Calculated properties

Calculations on Tm2ZnO2Cl4 in P-3m1 (temperature: 300) with r2SCAN+D4 yield a lattice thermal conductivity in r2SCAN with dispersion forces at 300 K in the best direction of 7.8 W/(m K), a mean lattice thermal conductivity with one isotope of each element at 300 K by the Boltzmann equation in r2SCAN of 5.30 W/(m K), a share of the heat-carrying phonons' scattering that is by four-phonon collisions at 300 K by the Boltzmann equation in r2SCAN of 12.0 % and a free path beyond which half of the heat is carried at 300 K by the Boltzmann equation in r2SCAN of 30.1 nm.
With DFT (PBEsol), we obtain for ScZrN2 in R-3m a density of 5.94 g/cm³, an energy above competing phases of 38 meV/atom and a states at Fermi level of 0.21 per eV per atom.
Calculations on Bi2Ti2O7 in P2_12_12_1 with r2SCAN+rVV10 yield a net magnetic moment of 0.0 μB per atom.
With hybrid DFT (HSE06), we obtain for ordered Sn0.1Ge0.4Si0.5 in I-4 a volume of 22 Å³ per atom.
With DFT (PBEsol), we obtain for ScGeSe in P4/nmm a bulk modulus of 85 GPa.
Calculations on AgZn4Pd2AuO8 in Pmmm with hybrid DFT (HSE06) yield a net magnetic moment of 0.0 μB per atom.
With r2SCAN+rVV10, we obtain for ScMgAl2 in P42/mmc a shear modulus of 64 GPa and a Young's modulus of 151 GPa.
In experiments on Cd0.8Zn0.2Te (alloy, F-43m), the band gap is 1.57 eV (300 K, optical transmission cut-on). Calculations on ordered Cd0.8Zn0.2Te in R3m with HSE06+D3 yield a theoretical least direct gap of 1.68 eV, a density of 5.94 g/cm³ and an energy above competing phases of 13 meV/atom.